Co₆BSn₂ in Fm3̄m, No. 225, (111) face, thickness t = 17.2 Å
functional: hybrid DFT (HSE06)
remark: doubtful
work function: 4.21 eV

LiMnO4 in Cmcm, neutral Mn vacancy, 48-atom cell
functional: DFT (r2SCAN)
remark: doubtful
net magnetic moment of the simulation cell (spin only): 4.935 μB

strontium tantalum oxide Sr₃Ta₂O₈ in R3̄m, No. 166, neutral strontium vacancy (V_{Sr}) (4-fold site), simulation box of 52 atoms
functional: DFT (r2SCAN)
net magnetic moment of the simulation cell (spin only): 2 μB

LiAg3ZrSe4 in P-43m
functional: LAK
remark: doubtful: it includes the strain energy of another functional's geometry
formation energy: -0.80 eV per atom

intermetallic Mg₂Y₃Ag in P4/mmm, No. 123
functional: hybrid DFT (HSE06)
density of electronic states g(E) within roughly 0.4 eV on either side of the Fermi level: 0.716 states/eV per atom

BaPdSbO6 in P312, neutral H interstitial, 27-atom cell, from the pure elements
functional: DFT (r2SCAN)
formation energy: -2.12 eV

ZnCdGe2O6 in R3
functional: DFT (r2SCAN)
electron effective mass m*: 0.22 m_0

intermetallic Co₂Ni₂Cu₃ in C2/m, No. 12
functional: DFT (r2SCAN)
mean atomic volume: 11.0 Å³/atom

Mg₂Cd₄Zn₂PTe₇ in Cm, No. 8, dopants far apart
functional: DFT (r2SCAN)
d_min(P–P): 7.782 Å

Ti₄SiC₂As in P6̄m2, No. 187
functional: DFT (r2SCAN)
formation energy: -0.96 eV per atom

FeSi-type RuSi in P2₁3, No. 198
functional: ωB97X
calculated maximum bandgap in the neighbourhood of the Fermi energy: 4.903 eV
calculated HOMO-LUMO energy gap ΔEHL: 4.903 eV
expt.: band gap = 0.26 eV (electrical transport)

copper vanadium oxide Cu₂V₂O₇ in Fdd2, No. 43, (010) face, thickness t = 5.1 Å
functional: HISS
remark: not the ground state
calculated electronic band gap: 3.65 eV
expt.: bulk Cu2V2O7 (Fdd2): band gap = 2.13 eV (powder, diffuse reflectance)

HgZn₂STe₂ in P3m1, No. 156, neutral mercury vacancy (V_{Hg}), supercell size: 24 atoms, reference: pure elements
functional: DFT (r2SCAN)
remark: doubtful
formation energy: 0.69 eV

hafnium antimonide Hf₂Sb in I4/mmm, No. 139, (001) face, thickness t = 9.4 Å
functional: HLE17
density of electronic states g(E) within roughly 0.2 eV on either side of the Fermi level: 1.414 states/eV per atom

intermetallic MgGa₅ in C2/m, No. 12, (110) face, thickness t = 7.3 Å
functional: BEEF-vdW
remark: doubtful: it includes the strain energy of another functional's geometry
specific surface energy: 0.51 J/m2

rubidium cadmium fluoride Rb₂CdF₄ in I4/mmm, No. 139, (001) face, thickness t = 13.8 Å
functional: hybrid DFT (HSE06)
E_vac − E_VBM: 7.02 eV